Computed values

## Al₃InP₄ in P4̄3m, on the lattice of InGa3P4
PBEsol results
remark: without LO-TO splitting
ω_max(Γ): 429 1/cm

## ruthenium aluminide in P6̄m2
PBE results
remark: without LO-TO splitting
ω_max(Γ): 377 1/cm

## tetragonal SrTiO3 in I4/mcm, -1.5% biaxial strain in the (001) plane
PBEsol results
remark: without LO-TO splitting
ω_max(Γ): 835 1/cm
lab value: unstrained SrTiO3 (cubic perovskite, Pm-3m): highest zone-centre phonon = 546 cm⁻¹ (earlier experimental reports)

## RuNiAl₂ in P4/mmm, +1.6% uniaxial strain along [001], other dimensions held
PBE results
remark: without LO-TO splitting
ω_max(Γ): 354 1/cm

## LuScTa₂O₈ in Cm
SevenNet-0 (machine-learned potential) results
remark: without LO-TO splitting
ω_max(Γ): 913 1/cm

## hexagonal FeTe in P63/mmc
PBE results
remark: without LO-TO splitting
ω_max(Γ): 185 1/cm

## zinc silicon nitride in P3m1, +1% uniaxial strain along [0001]
PET-OMAD-S (machine-learned potential) results
remark: without LO-TO splitting
ω_max(Γ): 990 1/cm

## tin dioxide in P3₁21
LDA results
remark: without LO-TO splitting
ω_max(Γ): 740 1/cm
lab value: SnO2 (rutile, P42/mnm): highest zone-centre phonon = 776 cm⁻¹ (B2g Raman)

## HfTa2C3 in I4/mmm
PBEsol results
remark: without LO-TO splitting
ω_max(Γ): 653 1/cm

## Mg3Cu3Sb4 in P-43m
PET-OMAD-S (machine-learned potential) results
remark: without LO-TO splitting
ω_max(Γ): 233 1/cm

## SD-Li₂PNO₂, +3% biaxial strain in the (010) plane
PBEsol results
remark: without LO-TO splitting
ω_max(Γ): 1060 1/cm

## rock-salt AgBr in Fm-3m
PET-MAD-S 1.6 (machine-learned potential) results
remark: without LO-TO splitting
ω_max(Γ): 78 1/cm
lab value: highest zone-centre phonon = 79 cm⁻¹ (290 K, far-infrared reflection)